Simulation summary

Compound  Space group  Case  Theory  Result  experimental value
tetragonal ReCoNi12Zn2  P4/mmm  -  DFT (r2SCAN)  magnetic moment 0.34 Bohr magnetons per atom  -
low-temperature lawsonite CaAl2Si2O7(OH)2·H2O  Pna21  -  hybrid DFT (HSE06)  theoretical lowest direct bandgap 7.13 eV  -
(11-20)-oriented hexagonal Na2TaNbTe4 surface  P-6m2  -  r2SCAN+rVV10  ionization potential (IP) 3.99 eV  -
monoclinic Cs3RbTlAl3S8  C2  -  DFT (r2SCAN)  magnetic moment 0.00 Bohr magnetons per atom  -
monoclinic ZrTa2O7  C2/c  H at an interstitial site (H_i)  derived from HSE06, and from the study of a defect (r2SCAN, against HSE06's band edges)  H⁺ formation energy at the hydrogen donor level 1.89 eV  -
tetragonal NaInSi2P4  I-4  Al incorporated on the Si sublattice (Al_Si)  the study of a defect (r2SCAN, along one configuration coordinate)  full width at half height of the defect luminescence band at 300 K 0.23 eV; Huang–Rhys parameter S of the defect center 4.8  -
(100)-oriented cubic Rb2Sn2O3 surface  I213  -  DFT (r2SCAN)  ionization potential (IP) 3.27 eV  -
orthorhombic Hf4AlN2  Cmcm  -  r2SCAN+rVV10  G 108 GPa; modulus of elasticity 273 GPa  -
monoclinic GeAsS3F  C2/m  -  HSE06+D3  theoretical band gap E_g 2.90 eV  -
hexagonal Sr2BeSiF2  P63/mmc  -  r2SCAN+rVV10  weighted surface energy γ̄ (Wulff shape) 0.79 J/m2; percentage of total facet area from the dominant form in the equilibrium morphology 43 %; Wulff shape flatness 1.73; elongation of the crystal's equilibrium form 1; sphericity of the Wulff shape 0.87; formation energy of a 5-nanometer particle -2.144 eV/atom  -
triclinic FeCo47Si23B  P1  -  DFT (r2SCAN)  G 112 GPa; modulus of elasticity 287 GPa  -
rhombohedral La2O3 (lanthanum(III) oxide)  R-3m  -  DFT (r2SCAN)  crystal density 6.59 g/cm3; energy above the convex hull of competing phases 28 meV atom⁻¹; cohesive energy of the solid 6.93 eV/atom  La2O3 (P-3m1): density 6.51 g/cm³ (theoretical full density), cohesive energy 7.04 eV per atom
trigonal Mg10Zn10W6ON24Te  P3  -  DD-RSH-CAM with spin-orbit coupling  theoretical band gap E_g 3.77 eV  -
CoAlO3  R3c  no spin  DFT (r2SCAN)  crystal density 5.24 g/cm3; cohesive energy of the solid 5.67 eV/atom  -
trigonal Ag5In2O6  P-31m  -  DFT (r2SCAN)  volume per atom 14.2 Å3/atom  -
orthorhombic W2SeS3  Cmce  -  hybrid DFT (HSE06)  theoretical band gap E_g 1.72 eV  -
orthorhombic Ti3Al2Si4  Imm2  -  DFT (r2SCAN)  magnetic moment 0.00 Bohr magnetons per atom  -
CrSe2  P-3m1  -  r2SCAN+rVV10  theoretical band gap E_g 0.00 eV  CrSe2 (1H (trigonal prismatic) monolayer, P63/mmc): band gap 0.75 eV (monolayer, film, nanostructure, scanning tunneling spectroscopy)
Y2AgSe  Cmcm  -  DFT (r2SCAN)  magnetic moment 0.00 Bohr magnetons per atom  -
BiRhHf14Ti8O48  Cmm2  -  r2SCANh  crystal density 7.80 g/cm3  -
tetragonal SrO2 (strontium dioxide)  I4/mmm  -  hybrid DFT (HSE06)  theoretical band gap E_g 4.68 eV  -
rhombohedral ThCd3P2Se2  R3m  -  DD-r2SCANH with spin-orbit coupling  lowest direct band-to-band transition energy minus band gap in DD-r2SCANH 0.00 eV  -
monoclinic BaPdPt2  C2/m  -  DFT (r2SCAN)  magnetic moment 0.00 Bohr magnetons per atom  -
triclinic La12BiNb3O28  P1  -  hybrid DFT (HSE06)  heat of formation -3.22 eV/atom  -